When LiMgP (lithium magnesium phosphide) in Pnma, orthorhombic is calculated with HSE, the calculated least direct gap is 2.16 eV and the calculated band gap with spin-orbit coupling is 2.15 eV. When LiMgP (cubic MgAgAs type (C1b, half-Heusler), F-43m) is measured, the band gap is 2.3 eV (powder, 300 K, UV-Vis diffuse reflectance).